Computed values

At the MACE-MPA-0 (machine-learned potential) level, monoclinic In2GeI4 (space group C2/m) (remark: without LO-TO splitting) shows a top optical phonon of 132 cm⁻¹.
At the r²SCAN+D3(BJ)-ATM+SOC level, orthorhombic SnIr3Ti3Li3Si2 (space group Imm2) (+2.25% isotropic strain within the (100) plane) shows an energy relative to the unstrained cell of 14.77 meV/atom and a mean in-plane stress, positive in tension of 7.273 GPa.
According to HSE06, monoclinic In2HgCu2Se3S2 (space group Cm) has an energy of formation of -0.54 eV per atom.
At the r2SCAN level, tetragonal Mg3BN3 (space group P4/mmm) (P = 16 GPa) (remark: without LO-TO splitting) shows a top optical phonon of 1860 cm⁻¹.
According to PBEsol, ZnS (space group P3m1) (+1% biaxial strain in the (10-10) plane) has an energy relative to the unstrained cell of 1.648 meV/atom and a mean in-plane stress, positive in tension of 1.367 GPa.
According to r²SCANh, rhombohedral AlSc3N4 (space group R-3m) (+2% isotropic strain within the (0001) plane) has a calculated band gap of 1.18 eV.
According to LDA, orthorhombic Cu2Ti (space group Cmcm) has a density of states within about 0.4 eV of the Fermi level of 0.563 states/eV per atom.
Experiment gives unstrained GeO2 (P42/mnm) a static permittivity of 14.5 (single crystal, in the basal plane, infrared reflectance). According to r2SCAN, rutile GeO2 (space group P42/mnm) (+2% [110] uniaxial strain) has a static permittivity of 14.1.
Experimentally, Al0.5In0.5P (alloy, F-43m) has a smallest direct gap of 2.69 eV (film, 5 K). At the ωB97X level, InAlP2 (space group P-4m2) (+2% biaxial strain in the (001) plane) shows a calculated smallest direct gap of 6.790 eV.
At the LAK level, trigonal Sr3SSe2 (space group P-3m1) (+0.5% [1-100] uniaxial strain) shows a volume of 30.4 Å³ per atom.
At the HSE06 level, BeAg2SiS4 (space group I-4) shows a calculated band gap of 3.42 eV.
At the AM05 level, rhombohedral FeBiO3 (space group R3c) (biaxially strained by +2% in the (10-10) plane, cell otherwise fixed) shows a calculated smallest direct gap of 0.887 eV.
According to PET-MAD-S 1.6 (machine-learned potential), trigonal Zn5CdS4Se2 (space group P3m1) has an elastic constant C44 of 23.33 GPa, a Poisson's ratio (Hill average) of 0.315, a longitudinal speed of sound in a polycrystal of 4.728 km/s, a transverse speed of sound in a polycrystal of 2.457 km/s and an elastic Debye temperature of 294.3 K.
At the PBEsol level, monoclinic RhBa4AsCl2 (space group P2/m) shows an energy of formation of -1.40 eV per atom.
According to PBEsol+DMFT, orthorhombic InNiFeNb (space group Imm2) has a largest lasting moment of a d shell in the paramagnet of 1.391 μB and a largest instantaneous moment of a d shell of 2.076 μB.
At the r2SCAN level, VGeAs (space group I4mm) shows a density of 7.486 g/cm³, a mean distance to the nearest neighbour of 2.598 Å, a lattice constant a of 3.274 Å, a lattice constant c of 8.214 Å and a mean distance from the V site to its 10 nearest neighbours of 2.685 Å.
According to r2SCAN, orthorhombic Bi4Se3O4 (space group Amm2) has a volume of 19.8 Å³ per atom.
At the vdW-DF-C09 level, monoclinic SbGa3Se4TeS (space group Cm) (remark: doubtful: it includes the strain energy of another functional's geometry) shows an energy of mixing from SbGa3Se4Te2 and SbGa3Se4S2 in the Cm structure of 18.75 meV/atom.
At the r²SCAN+SOC level, orthorhombic MoHfB2 (space group Amm2) shows an energy of formation of -0.77 eV per atom.
According to PBEsol, hexagonal SrSi2 (space group P63mc) has a density of states within about 0.2 eV of the Fermi level of 0.147 states/eV per atom, a shear modulus (Hill average) of 39.23 GPa, a Young's modulus (Hill average) of 97.02 GPa, an elastic constant C11 of 119.2 GPa, an elastic constant C12 of 49.50 GPa and an elastic constant C13 of 28.47 GPa.
In the lab, InS (Pnnm) shows a volume of 23.29 Å³/atom (diffraction). At the HSE06 level, orthorhombic InS (space group Pnnm) shows a volume of 25.4 Å³ per atom.
In experiments on SnPd2Y (Fm-3m) at ambient pressure, the volume is 18.81 Å³/atom (diffraction). At the AM05 level, Heusler SnPd2Y (P = 2.5 GPa) shows a volume of 18.4 Å³ per atom.
In the lab, ZrTe (P-6m2) shows a volume of 23.68 Å³/atom (diffraction). According to PBEsol, ZrTe (space group P63mc) has a volume of 27.1 Å³ per atom.
At the PBEsol level, orthorhombic Na2KRbSeS (space group Imm2) shows a mean electron mass of 0.26 electron masses.
At the r²SCAN+D3(BJ) level, monoclinic Sb3ScSe2S2Te2 (space group Cm) shows a density of 5.411 g/cm³, a mean distance to the nearest neighbour of 2.730 Å, a lattice constant a of 19.55 Å, a lattice constant b of 3.988 Å, a lattice constant c of 7.030 Å and a β of the conventional cell of 96.36 °.
According to r2SCAN, ScTaO4 (space group C2/c) has an energy of formation of -3.43 eV per atom.
According to GAM, orthorhombic Al5Ta3 (space group Cmmm) has an elastic Debye temperature of 408.1 K.
According to HSE06, tetragonal Cd2La3 (space group I4/mmm) has a volume of 32.5 Å³ per atom.
According to PBEsol, orthorhombic PtTa (space group Cmcm) has a lowest optical phonon at the zone centre (negative if imaginary) of 88.48 cm⁻¹.
According to HSE06, orthorhombic MgSbS (space group Pmn21) has a density of states within about 0.2 eV of the Fermi level of 0.218 states/eV per atom.
At the r2SCAN level, cubic BiRhS (space group P213) shows an energy of formation of -0.51 eV per atom.
At the HSE12 level, orthorhombic Al4GaAs4Sb (space group Imm2) (keeping the InAl4As4Sb lattice) shows a calculated band gap of 1.93 eV.